* arsenic triselenide (As2Se3) (Cc, #9): r²SCAN+D4 density ρ 4.43 g/cm3, decomposition energy ΔE_d (compound minus competing phases) 29 meV per atom [experimental value: As2Se3 (amorphous): density = 4.62 g/cm³ (bulk glass)]
* Pr3Nd2Pt2Bi (Fmm2, #42): r²SCAN (remark: 4f moments left out) magnetic moment per atom 0.00 μB/atom
* GeSi3O (P3, #143): a fit to the RPA's screening (on r²SCAN's bands) inverse screening length μ 1.20 Å⁻¹
* GaHfSe3 (R-3, #148): r²SCAN+rVV10 density ρ 6.54 g/cm3, decomposition energy ΔE_d (compound minus competing phases) 120 meV per atom, cohesion energy 4.64 eV atom⁻¹
* (103) CsHg4 surface (I4/mmm, #139): RPBE (remark: relaxed again to an a axis 20% longer than its try's) adsorption energy of atomic hydrogen at the GGA-RPBE level 0.62 eV
* Pb6Y2HfSn2Te13 (P-1): DD-RSH-CAM with spin-orbit coupling calculated bandgap 0.91 eV
* wurtzite gallium nitride: r²SCAN mean atomic volume 11.4 Å³ per atom [experimental value: volume = 11.52 Å³/atom (diffraction)]
* YSbSi2As8Te6 (P3, #143), H at an interstitial site (H_i): the study of a defect in HSE06 (with r²SCAN+rVV10's lattice and size correction) donor level below the CBM (HSE06) 0.82 eV, defect acceptor charge transition level (CTL) relative to E_V from the HSE06 hybrid functional 0.65 eV, min(E_T − E_V, E_C − E_T) for the deepest defect level in HSE06 0.65 eV, HSE06 formation energy of H_i⁺ at the VBM (H2 gas reference) 0.89 eV
* MnAlN2 (P3m1, #156): r²SCAN mean atomic volume 10.8 Å³ per atom
* (110) Ca3InO surface (Pm-3m, #221): r²SCAN surface energy γ 0.89 J m⁻²
* Cs2V3Sn2Sb3 (R-3m, #166): r²SCAN+rVV10 max. atomic moment 1.11 μ_B, magnetic polarization J 0.01 T, magnitude of the spin polarization at the Fermi level 20 %, energy of the lowest non-ferromagnetic order relative to the ferromagnetic state -25 meV per magnetic atom
* CaLaCo2N2 (P-4m2, #115): r²SCAN density ρ 5.75 g/cm3, cohesion energy 4.94 eV atom⁻¹, electronic density of states at the Fermi level N(E_F) 0.507 per eV per atom